At the MACE-MPA-0 (machine-learned potential) level, tetragonal ZnCuIr2 in P4mm (-1.5% [100] uniaxial strain) (remark: without LO-TO splitting) shows a highest zone-center phonon of 202 cm-1.
According to rVV10, monoclinic ZrSeS4 in P2/m (remark: doubtful) has a hole mass (harmonic mean over directions) of 0.812 m_e.
According to rev-vdW-DF2, rhombohedral Nb4N3 in R-3m has a density of states within about 0.2 eV of the Fermi level of 0.466 states/eV per atom.
At the r²SCAN level, InGaY2N4 in R3m (+2.4% uniaxial strain along [11-20]) shows an energy relative to the unstrained cell of 3.266 meV/atom and a uniaxial stress, positive in tension of 2.659 GPa.
According to HSE06, tetragonal VNbN in P4/nmm (remark: without LO-TO splitting) has a highest zone-center phonon of 575 cm-1.
At the rVV10 level, trigonal Mo3HfS6Te2 in P3m1 shows a density of 5.950 g/cm³, a mean distance to the nearest neighbour of 2.533 Å, a lattice constant a of 3.399 Å, a lattice constant c of 25.48 Å and a mean distance from the Hf site to its 6 nearest neighbours of 2.544 Å.
At the PBEsol level, Tl2PBi in I-42d shows a formation energy of 0.2 eV/atom.
At the SevenNet-l3i5 (machine-learned potential) level, tetragonal Si5C3 in I-42m (+3% [001] uniaxial strain) shows an energy relative to the unstrained cell of 5.099 meV/atom and a uniaxial stress, positive in tension of 4.369 GPa.
At the HLE17 level, rhombohedral MgSn2Pb2Te5 in R3m shows a hole mass (harmonic mean over directions) of 0.192 m_e.
According to WC, cubic Zn2Ge in Fm-3m has a density of states within about 0.2 eV of the Fermi level of 0.186 states/eV per atom, a mean Fermi velocity of 10.60 10⁵ m/s, an elastic constant C11 of 84.96 GPa and an elastic constant C12 of 66.22 GPa.
In the lab, GaN (P63mc) at ambient pressure shows a volume of 11.52 Å³/atom (diffraction). According to Tersoff (force field), tetragonal gallium nitride in P42/mnm (P = 4 GPa) has a volume of 12 Å³/atom.
According to OFR2, tetragonal InNbZr2 in P4/mmm has a formation energy of -0.2 eV/atom.
At the PBEsol level, rhombohedral TlScK2I6 in R3 shows a computed band gap of 2.1 eV.
At the PBEsol level, triclinic GaAlIn2B2N6 in P1 (P = 4.5 GPa) shows a static dielectric constant of 12.
In experiments on unstrained PtHfSi (Pnma), the volume is 15.91 Å³/atom (diffraction). According to SCAN, cubic PtHfSi in F-43m (-2% [001] uniaxial strain) has a volume of 18 Å³/atom.
According to HSE06, rhombohedral Bi2Ca3Ba3SbH3 in R32 (P = 8 GPa) has a computed band gap of 0.8 eV.